Calculated properties

compound; symmetry; system; method; remark; calculated E_g [eV]; experimental value
LuInSn2; P4/nmm; -; HSE; -; 0.00; -
BaAg2Pd; Cmcm, orthorhombic; +1.6% biaxial strain in the (100) plane, other dimensions held; vdW-DF-cx; -; 0.00; -
Sr4Ti3O10; I4/mmm, tetragonal; at 3 GPa; GGA-PBEsol; -; 1.85; Sr4Ti3O10 (I4/mmm): band gap = 3.39 eV (film, 49.3 nm, in the basal plane, ellipsometry and reflectivity)
C15H15N3O2; P-1, triclinic; -; PBEsol+D3(BJ); -; 1.35; -
V11Co; Immm, orthorhombic; +2.4% uniaxial strain along [001], other dimensions held; HISS; -; 0.00; -
B11 TiAg; P4/nmm, tetragonal; +0.8% uniaxial strain along [110]; HLE17; -; 0.00; -
ordered BaPdSe0.5S1.5; C2, monoclinic; -; HSE; -; 1.50; -
C36H30Se6; P-1, triclinic; -; MGGAC; -; 1.54; -
CrNiGe; P63/mmc; -; r²SCAN; not the ground state; 0.00; -
MnTe3; P2_1/m, monoclinic; -; HSE; -; 0.00; -
Co4CdIn3; P4/mmm, tetragonal; -; GGA-PBEsol; -; 0.00; -
Mn2AlB2 MAB phase; -; +2.4% biaxial strain in the (100) plane, other dimensions held; LDA; -; 0.00; unstrained Mn2AlB2 (Cmmm): band gap = 0 eV (metallic, no gap)
TiCr2Pt9; P4/mmm, tetragonal; -; PBEsol+DMFT; -; 0.00; -
Li2Si3O7; Pbcm, orthorhombic; +1.6% uniaxial strain along [100], other dimensions held; HSE; -; 7.12; -
Al2SiSe; I-42d, tetragonal; at 4 GPa; GW (G0W0 from HSE06); -; 1.90; -
Ba3SrW2O6F8; P1; -; r²SCAN; -; 4.20; -